When Cl$_{6}$In$_{2}$Ti (C2/m, No. 12) is calculated with HISS, the calculated minimum direct band gap is 2.380 eV.
We ran SevenNet-0 (machine-learned potential) on Hf$_{2}$Sc$_{9}$Zr (Immm, No. 71) and found that its lowest optical phonon frequency at Γ (imaginary shown as negative) is 49.81 cm^-1.
When LaCu2AsP (I4mm) is calculated with HSE06 hybrid DFT (remark: doubtful: it includes the strain energy of another functional's geometry), the E$_{f}$ is -0.80 eV atom⁻¹.
We ran BEEF-vdW on IrRh (R$\bar{3}$m, No. 166) and found that its D(E) averaged from about 0.4 eV below to about 0.4 eV above E$_{F}$ is 1.295 states/eV per atom.
We ran r2SCAN meta-GGA on AgAl$_{4}$Ca (F$\bar{4}$3m, No. 216) and found that its volume is 19.6 Å³/atom.
We ran PET-OMat-S (machine-learned potential) on Mn4GaAl (Cmmm) and found that its bulk modulus K is 186 GPa.
We ran DFT (PBEsol) on Ga$_{2}$Li$_{2}$S$_{3}$Se (C2, No. 5) and found that its E$_{f}$ is -1.01 eV atom⁻¹.
We ran DFT (PBEsol) on AsAuTe$_{4}$ (C2/m, No. 12) (+1.5% uniaxial strain along [100]) (remark: without LO-TO splitting) and found that its highest Γ-point phonon frequency is 156 cm^-1.
We ran r²SCAN+rVV10 on PbMnBr2I2 (C2/m) and found that its volume is 34.4 Å³/atom.
We ran optB88-vdW on AsB$_{3}$InN$_{3}$ (R3m, No. 160) and found that its E$_{f}$ is -0.22 eV atom⁻¹.
We ran DFT (PBEsol) on Bi$_{2}$GeO$_{5}$ (Cmc2$_{1}$, No. 36) (+3% biaxial strain in the (001) plane) and found that its lowest optical phonon frequency at Γ (imaginary shown as negative) is 38.20 cm^-1, its average high-frequency dielectric constant is 5.345 and its n$_{∞}$ (orientational average) is 2.312.
When TiPdAu (I4mm) (-0.5% biaxial strain in the (110) plane) is calculated with MS0, the volume is 15.6 Å³/atom.
We ran BEEF-vdW on Ir$_{2}$RhV (P4/mmm, No. 123) (-1% biaxial strain in the (110) plane) and found that its D(E) averaged from about 0.2 eV below to about 0.2 eV above E$_{F}$ is 0.566 states/eV per atom, its ⟨v$_{F}$⟩ is 4.760 10⁵ m/s, its energy relative to the unstrained structure is 5.844 meV atom⁻¹ and its half-trace of the in-plane stress tensor (compression negative) is -6.619 GPa.
We ran r²SCAN-L on YNaSSe (Cmmm) and found that its volume is 23.7 Å³/atom.
When Al$_{3}$As$_{3}$Ga$_{4}$Sb$_{4}$ (R3m, No. 160) is calculated with TASK, the directional harmonic mean hole mass ⟨1/m$_{h}$*⟩⁻¹ is 0.171 mₑ.
When PbSe$_{3}$TeZn$_{3}$ (Pm, No. 6) is calculated with r2SCAN meta-GGA (remark: without LO-TO splitting), the highest Γ-point phonon frequency is 221 cm^-1.
We ran SevenNet-l3i5 (machine-learned potential) on AlB$_{4}$Cr$_{4}$In (C2/m, No. 12) and found that its transverse sound velocity v$_{t}$ of the polycrystalline aggregate is 3.702 km s⁻¹ and its Θ$_{D}$ (elastic) is 565.2 K.
When K$_{4}$PdPtS$_{4}$ (Cm, No. 8) is calculated with r2SCAN meta-GGA (remark: doubtful), the directional harmonic mean hole mass ⟨1/m$_{h}$*⟩⁻¹ is 1.428 mₑ.
We ran DFT-LDA on AlGa$_{2}$Pd$_{4}$Sc (P4/mmm, No. 123) (remark: doubtful: it includes the strain energy of another functional's geometry) and found that its E$_{f}$ is -0.82 eV atom⁻¹.
We ran HSE06 hybrid DFT on MgO$_{2}$Sr (R$\bar{3}$m, No. 166) and found that its calculated minimum direct band gap is 5.199 eV.
When L12 CrPd$_{3}$ (+6.75% shear strain between [110] and [001]) is calculated with SevenNet-0 (machine-learned potential) (remark: not the ground state), the energy relative to the unstrained structure is 16.64 meV atom⁻¹ and the stress in shear is 5.132 GPa.
Experimentally, unstrained AlN (P63mc) has a volume of 10.43 Å³/atom (diffraction). When aluminum nitride (AlN) (P4$_{2}$/mnm, No. 136) (-1% biaxial strain in the (110) plane) is calculated with r2SCAN meta-GGA, the volume is 10.7 Å³/atom.
When Al$_{3}$Y$_{4}$Zn (P4/mmm, No. 123) is calculated with PET-OMat-S (machine-learned potential) (remark: without LO-TO splitting), the highest Γ-point phonon frequency is 269 cm^-1.
We ran r²SCAN+D3(BJ)-ATM on Al$_{2}$B$_{2}$GaN$_{5}$ (Cm, No. 8) (+5.4% shear strain between [001] and [010]) and found that its energy relative to the unstrained structure is 13.63 meV atom⁻¹ and its stress in shear is 9.203 GPa.